First-principles data

SrTiO3 in P63/mmc by PET-OMat-S (machine-learned potential) (remark: without LO-TO splitting) => highest optical phonon frequency at Γ 829 cm-1; vs measured: SrTiO3 (cubic perovskite, Pm-3m): highest zone-centre phonon 544 cm⁻¹ (single crystal, 300 K, infrared ellipsometry)
TaWTi2Si4 in Pmm2 by PET-OMat-S (machine-learned potential) (remark: without LO-TO splitting) => highest optical phonon frequency at Γ 410 cm-1
L10 NiCu in P4/mmm, no. 123, +3% biaxial strain parallel to (100) by PBE (remark: without LO-TO splitting) => highest optical phonon frequency at Γ 245 cm-1
aphthitalite (K₃NaS₂O₈), external pressure of 2.5 GPa by PBEsol (remark: without LO-TO splitting) => highest optical phonon frequency at Γ 1175 cm-1
AgCuIn₄ in I422, no. 97, uniaxial [001] strain of +1% by r²SCAN (remark: without LO-TO splitting) => highest optical phonon frequency at Γ 176 cm-1
ZrHfO₄ in P2₁/c, no. 14, uniaxial [001] strain of -2.25% by r²SCAN (remark: without LO-TO splitting) => highest optical phonon frequency at Γ 796 cm-1
SrAuAs in P6₃/mmc, no. 194, +1.5% biaxial strain parallel to (101̄0) by PBE (remark: without LO-TO splitting) => highest optical phonon frequency at Γ 148 cm-1
VSi in Cmmm, no. 65 by MACE-MPA-0 (machine-learned potential) (remark: without LO-TO splitting) => highest optical phonon frequency at Γ 347 cm-1
rock-salt NaH, ε_biax = +2% in the (001) plane, all other strains zero by LDA (remark: without LO-TO splitting) => highest optical phonon frequency at Γ 573 cm-1; vs measured: unstrained NaH (Fm-3m): highest zone-centre phonon 500.3 cm⁻¹ (powder, zone-centre TO phonon)
W3MoO8 in P-6m2 by rVV10 (remark: without LO-TO splitting) => highest optical phonon frequency at Γ 697 cm-1
SrPbZrSnO₆ in Pm, no. 6 by SevenNet-l3i5 (machine-learned potential) (remark: without LO-TO splitting) => highest optical phonon frequency at Γ 712 cm-1
Ba₂H₃NSe₆ in P6̄2m, no. 189 by r²SCAN (remark: without LO-TO splitting) => highest optical phonon frequency at Γ 2345 cm-1
La2CoHfO6 in P4/mmm by MACE-MPA-0 (machine-learned potential) (remark: without LO-TO splitting) => highest optical phonon frequency at Γ 680 cm-1
B2 TiRu in Pm-3m, +2.4% uniaxial strain along [110] by r²SCAN (remark: without LO-TO splitting) => highest optical phonon frequency at Γ 235 cm-1
rock-salt ScN in Fm-3m, +0.75% shear strain between [001] and [110] by PET-OMAD-S (machine-learned potential) (remark: without LO-TO splitting) => highest optical phonon frequency at Γ 343 cm-1; vs measured: ScN (Fm-3m): highest zone-centre phonon 340.7 cm⁻¹ (film, spectroscopic ellipsometry)
AlSc₆InN₈ in C2/m, no. 12 by SevenNet-0 (machine-learned potential) (remark: without LO-TO splitting) => highest optical phonon frequency at Γ 613 cm-1